1. tetragonal BaKSb (P4/nmm, no. 129): HSE06 density 3.311 g cm⁻³, average nearest-neighbour interatomic distance 3.441 angstrom, unit cell dimension a 5.911 angstrom, unit cell dimension c 8.561 angstrom, mean bond length between the Ba site and its 4 nearest neighbours 3.464 angstrom
2. monoclinic GeO4Si (Cc, no. 9), (001) biaxial strain, ε = -0.8%: r²SCAN-L E_strained − E_unstrained 0.868 meV atom⁻¹, mean biaxial stress (tension positive) -0.329 GPa
3. monoclinic AlCu2InS2Se2 (C2, no. 5): PET-OMat-S (machine-learned potential) lowest zone-centre optic mode frequency (negative when imaginary) 55.26 cm-1
4. cubic manganese aluminum (Pm-3m, no. 221): LDA mean density of states in a window of roughly ±0.2 eV centred on E_F 1.094 states/eV per atom, mean Fermi speed 2.678 10⁵ m/s, degree of spin polarisation around E_F -82.54 %, maximum local spin moment 1.763 Bohr magnetons; vs lab value: MnAl (τ, P4/mmm): ordered moment 1.94 μB (for Mn)
5. trigonal Cu3In2 (P-3m1, no. 164): MS1 (remark: doubtful: it includes the strain energy of another functional's geometry) E_f -0.01 eV/atom
6. Sb2S2Se (R-3m): PET-MAD-S 1.6+D3(BJ) (machine-learned potential) volume per atom 25.1 Å³ per atom
7. trigonal Mo4S3SeTe4 (P3m1, no. 156), (0001) biaxial strain, ε = -0.8%: r²SCAN+rVV10 E_strained − E_unstrained 1.861 meV atom⁻¹, mean biaxial stress (tension positive) -1.724 GPa
8. tetragonal AgGa2KS4 (I-42m, no. 121): SevenNet-0 (machine-learned potential) volume per atom 24.8 Å³ per atom
9. monoclinic Al2Cu2SeTe3 (C2, no. 5): LDA calculated band gap 1.00 eV
10. Al6PSb5 (P3m1): r2SCAN E_f -0.29 eV/atom
11. monoclinic In2S2Se (Cc, no. 9): PBEsol E_f -0.52 eV/atom
12. rhombohedral AsCsNa2 (R-3m, no. 166): PBEsol lowest zone-centre optic mode frequency (negative when imaginary) 29.03 cm-1
13. tetragonal B2BaRh2 (I4/mmm, no. 139): vdW-DF-cx volume per atom 17.0 Å³ per atom; vs lab value: volume 17.24 Å³/atom (diffraction)
14. tetragonal CaGa3Ir (I4mm, no. 107): PBEsol bulk elastic modulus 80 GPa
15. tetragonal Ga2MgN4Si (I-42m, no. 121), (001) biaxial strain, ε = -3%: r2SCAN unit cell dimension a 4.404 angstrom, unit cell dimension c 8.821 angstrom, density 4.811 g cm⁻³, average nearest-neighbour interatomic distance 1.829 angstrom, smallest first-neighbour distance of silicon 1.746 angstrom, longest Si bond length in the first coordination shell 1.746 angstrom
16. trigonal AgCsF6Si (P312, no. 149): PET-MAD-S 1.6 (machine-learned potential) second-order elastic constant C44 12.61 GPa, VRH Poisson's ratio 0.384, longitudinal sound speed in the polycrystalline material 3.201 km/s, transverse sound velocity v_t of the polycrystalline aggregate 1.390 km/s, elastic Debye temperature θ_D 175.4 K
17. cubic Cs6OTe2 (Fm-3m, no. 225): r2SCAN electron effective mass m* 0.37 m₀
18. Co2PdSi2 (P4/mbm): SevenNet-0 (machine-learned potential) (remark: without LO-TO splitting) highest-frequency Γ mode without LO–TO splitting 383 cm-1
19. monoclinic AgCsF5 (C2/m, no. 12): HSE06 lowest zone-centre optic mode frequency (negative when imaginary) 31.31 cm-1
20. tetragonal Au2CuIn (P4/mmm, no. 123): r2SCAN basal-plane ρλ 9.227 10⁻¹⁶ Ω m², ρ_0λ along c 8.675 10⁻¹⁶ Ω m²
21. CaSnSe2 (R-3m): LDA calculated smallest direct gap 0.817 eV
22. trigonal BaF6NiZn (P312, no. 149): r2SCAN net spin moment 0.22 μB/atom
23. hexagonal Rh3Ru (P-6m2, no. 187): PBEsol unit cell dimension a 2.689 angstrom, unit cell dimension c 8.615 angstrom, density 12.61 g cm⁻³, average nearest-neighbour interatomic distance 2.639 angstrom
24. cubic SnTi3 (Pm-3m, no. 221), (001) biaxial strain, ε = -1.6%: r²SCAN+SOC mean density of states in a window of roughly ±0.2 eV centred on E_F 1.232 states/eV per atom, mean Fermi speed 2.080 10⁵ m/s, E_strained − E_unstrained 2.279 meV atom⁻¹, mean biaxial stress (tension positive) -1.247 GPa
25. hexagonal BaInNi (P-6m2, no. 187): r2SCAN mean density of states in a window of roughly ±0.2 eV centred on E_F 0.885 states/eV per atom, mean Fermi speed 3.878 10⁵ m/s, directionally averaged bare plasma frequency 4.047 eV, intraband plasma frequency ω_p (E ∥ ab) 4.439 eV, intraband plasma energy for polarisation parallel to the c axis 3.119 eV, orientationally averaged ρλ figure of merit 16.24 10⁻¹⁶ Ω m²
26. orthorhombic HfN2Ti (Pmmn, no. 59): r2SCAN volume per atom 10.6 Å³ per atom
27. In3GaSbAs3 (Amm2), +1.2% biaxial strain in the (100) plane: r2SCAN (remark: without LO-TO splitting) highest-frequency Γ mode without LO–TO splitting 223 cm-1
28. Rh2NiIn4 (I4/mmm): HSE06 E_f -0.44 eV/atom
29. cubic HfMg4O8Si (F-43m, no. 216): PET-OMat-S (machine-learned potential) lowest zone-centre optic mode frequency (negative when imaginary) 138.7 cm-1, average κ_L at 300 K 6.454 W/m-K, average κ_L at 300 K (isotopically pure) 6.503 W/m-K
30. rhombohedral Ni5Pb (R32, no. 155): PBEsol unit cell dimension a 4.471 angstrom, unit cell dimension c 12.72 angstrom, density 11.32 g cm⁻³, average nearest-neighbour interatomic distance 2.521 angstrom
31. Be2Zn3S2Te3 (R3m): PBEsol electron effective mass m* 0.20 m₀
32. cubic AuGaTi (F-43m, no. 216): PET-OMAD-S (machine-learned potential) E_f -0.42 eV/atom